* O₄SiSn in P2₁, keeping the GeSiO₄ lattice: LAK theoretical band gap 3.14 eV
* Ge₃Si₂Sn in P3m1: GFN1-xTB (tight binding) shear modulus (Hill average) 30.85 GPa, Young's modulus (Hill average) 80.51 GPa, elastic constant C11 111.8 GPa, elastic constant C12 47.09 GPa, elastic constant C13 43.41 GPa, elastic constant C33 128.9 GPa
* S₂ScTa in P6̄m2: DFT (PBE) density 5.998 g/cm³, mean distance to the nearest neighbour 2.509 Å, lattice constant a 3.346 Å, lattice constant c 8.279 Å, mean distance from the Sc site to its 2 nearest neighbours 2.573 Å
* Al₄CuIr in P4/mmm: DFT (PBE) formation energy -0.36 eV/atom
* Si6GeSn5 in P3m1, -3% biaxial strain in the (0001) plane: WC theoretical band gap 0.00 eV
* ε-dititanium nitride, uniaxial strain ∥ [100]: -1.5%: DFT-LDA volume 11.8 Å³/atom [expt.: unstrained Ti2N (P42/mnm): volume = 12.37 Å³/atom (diffraction)]
* HfPPtZr in P2₁/m: MACE-MPA-0 (machine-learned potential) lowest optical phonon at the zone centre (negative if imaginary) 69.01 cm⁻¹
* GeO₃Ti in Pm3̄m: r2SCAN meta-GGA shear modulus (Hill average) 92.31 GPa, Young's modulus (Hill average) 240.1 GPa, elastic constant C11 345.4 GPa, elastic constant C12 127.9 GPa, elastic constant C44 82.74 GPa
* Al₂In₆N₇P in Cm: HSEsol theoretical band gap 0.00 eV
* Co₄HfSi₄Zr in C2/m: DFT (PBEsol) volume 13.1 Å³/atom
* AgCLiO₃ in Pm: DFT (PBE) formation energy -1.29 eV/atom
* N₃TiVZr in P3m1, uniaxial strain ∥ [11̄00]: +0.8%: r2SCAN meta-GGA mean transverse strain -0.211 %
* HfNTi in Pmn2₁, +1.2% isotropic strain within the (010) plane: PET-OMAD-S (machine-learned potential) energy relative to the unstrained cell 2.729 meV/atom, mean in-plane stress, positive in tension 1.632 GPa
* NiAs-type chromium arsenide: DFT-LDA density of states within about 0.2 eV of the Fermi level 0.635 states/eV per atom, mean Fermi velocity 3.597 10⁵ m/s, spin polarisation near the Fermi level 22.53 %, largest spin moment on one atom 2.230 μB [expt.: CrAs (MnP type, Pnma): ordered moment = 1.7 μB (for Cr, double helical order)]
* Pb2HfTiO6 in Pmm2: DFT (PBEsol) density 9.189 g/cm³, mean distance to the nearest neighbour 2.041 Å, lattice constant a 4.015 Å, lattice constant b 7.935 Å, lattice constant c 4.179 Å, mean distance from the Hf site to its 6 nearest neighbours 2.066 Å
* NO₄Sc in I4₁/amd: DFT (PBEsol) volume 9.5 Å³/atom